DFT results

| Compound | Space group | Case | Functional | Remark | Result | measured |
|---|---|---|---|---|---|---|
| rhombohedral InAu4Ge | R3 | - | PET-OMAD-S (machine-learned potential) | - | B0 118 GPa | - |
| tetragonal Ga8FeLu2 | P4/mmm | - | r²SCAN | - | DOS near EF (about ±0.4 eV) 0.348 states/eV per atom | - |
| orthorhombic V4ZrN5 | Immm | [100] axis strained uniaxially by -1.2% | GGA-PBEsol | - | DOS near EF (about ±0.2 eV) 0.712 states/eV per atom; uniaxial tensile stress (negative in compression) -5.056 GPa | - |
| tetragonal Sn2Pb3Se2Te3 | I4mm | [110] axis strained uniaxially by +1.5% | PET-MAD-S 1.6 (machine-learned potential) | - | volume per atom 32 Å³/atom | - |
| B2NP | R3m | - | DFT-LDA | - | volume per atom 9 Å³/atom | - |
| monoclinic AlIn5Sb6 | Cm | [010] axis strained uniaxially by +0.75% | GGA-PBE | - | volume per atom 36 Å³/atom | - |
| tetragonal ordered PbTi0.5Zr0.5O3 | P4/mmm | - | HSE | - | calculated bandgap energy 3.6 eV | - |
| trigonal elemental selenium | P3_121 | under biaxial strain of -1% in the (0001) plane | r2SCAN+D3(BJ) | doubtful: it relaxed to a cell whose proportions differ from the given one's by over 8% | calculated smallest valence-to-conduction band gap at the same k-point 1.142 eV | unstrained Se (P3221): smallest direct gap = 1.95 eV (at an unstated temperature) |
| orthorhombic Ni2FeMn | Pmmm | +2.4% equibiaxial strain in (001), other strain components zero | GGA-PBEsol | not the ground state | net spin moment 1.4 μB per atom | - |
| WMoS2Te2 | P-6m2 | - | PBE+D3(BJ) | - | volume per atom 20 Å³/atom | - |
| tetragonal Pb2MgSr2O7 | P-42_1m | - | LAK | doubtful: it includes the strain energy of another functional's geometry | ΔHf -2.0 eV atom⁻¹ | - |
| orthorhombic Al2NP | Ima2 | - | r2SCAN+D3(BJ) | - | volume per atom 15 Å³/atom | - |
| tetragonal Zn4As2S | P4/mmm | - | PBE+D3 | - | calculated bandgap energy 0.0 eV | - |
| hexagonal Mo3MnLi2O8 | P6_3mc | - | AM05 | - | max. atomic spin moment ms 3.917 Bohr magnetons | - |
| monoclinic Hg2CdTe3 | C2 | [100] axis strained uniaxially by -1.5% | GGA-PBE | - | min. optical phonon freq. at Γ (imag. as negative) 16.93 cm^-1 | - |
| monoclinic Ni2PAsS2 | P2_1 | under biaxial strain of +2% in the (001) plane | GGA-PBE | - | maximum distance from As to its first-shell neighbors 2.426 Å; lattice strain Δd/d0 of the (001) planes -1.160 % | - |